First-principles data

According to DFT (r2SCAN), LiBeGe2P [#156] has an electronic contribution to the dielectric constant of 13.09, a min. optical phonon freq. (Γ point) of 123 cm-1, a highest Γ-point phonon frequency including LO–TO splitting of 541 cm-1 and an inverse effective dielectric constant (1/ε_∞ − 1/ε_0) of 0.0130.
At the r2SCAN+rVV10 level, zinc monoarsenide (ZnAs) [#216] shows a theoretical band gap of 0.0 eV. Measurements on ZnAs (Pbca) find a band gap of 0.9 eV (diffuse reflectance).
According to DFT (r2SCAN), Sr2HfTiO6 [P21/c] has a cell volume per atom of 13 Å^3/atom.
According to DFT (r2SCAN), La6UO12 [#148] has a volumetric mass density of 6.62 g/cm³, an energy above the lowest-energy combination of other phases of -54 meV/atom and a cohesive energy (E_coh) of 7.06 eV per atom.
According to DFT (r2SCAN), ScCrC2 [#59] has a √⟨v_F²⟩ of 3.48 10⁵ m/s.
At the DFT (PBEsol) level, antiperovskite Ca3BiN [#221] shows a cell volume per atom of 23 Å^3/atom. Experimentally, Ca3BiN (Pm-3m) has a volume of 23.36 Å³/atom (diffraction).
According to PBEsol, Reuss's bound at 300 K, LaVTcB6 [#44] has a B_R (300 K, PBEsol) of 227 GPa.
According to DFT (r2SCAN), Hf5H3 [R-3m] has an enthalpy of formation of -0.3 eV per atom.
According to rev-vdW-DF2, half-Heusler lithium zinc nitride has a volumetric mass density of 4.90 g/cm³ and an energy above the lowest-energy combination of other phases of -62 meV/atom. As measured, it has a density of 4.61 g/cm³ (antifluorite type).
At the r2SCAN+rVV10 level, ThB2C [#166] shows a cell volume per atom of 12 Å^3/atom.
According to DFT (r2SCAN), orthorhombic cesium lead chloride [#62] has a theoretical band gap of 2.8 eV.
According to DFT (r2SCAN), LiTlHfTe3 [Cmcm] has a total magnetic moment per atom of 0.0 μ_B/atom.
At the hybrid DFT (HSE06) level, Cs2ScGaCl6 [#225] shows a theoretical direct band gap of 3.82 eV.
According to hybrid DFT (HSE06), Cu2AlBSe4 [#82] has a theoretical band gap of 2.6 eV.
At the r2SCAN+rVV10 level, lead iodide (PbI2) [#62] shows a volumetric mass density of 6.68 g/cm³, an energy above the lowest-energy combination of other phases of 40 meV/atom and a cohesive energy (E_coh) of 2.70 eV per atom. Experiment gives PbI2 (P-3m1) a density of 6.16 g/cm³ (specific gravity) and a cohesive energy of 2.02 eV per atom (heats of formation).
According to DFT (PBEsol), YNiSi [#109] has an enthalpy of formation of -0.9 eV per atom.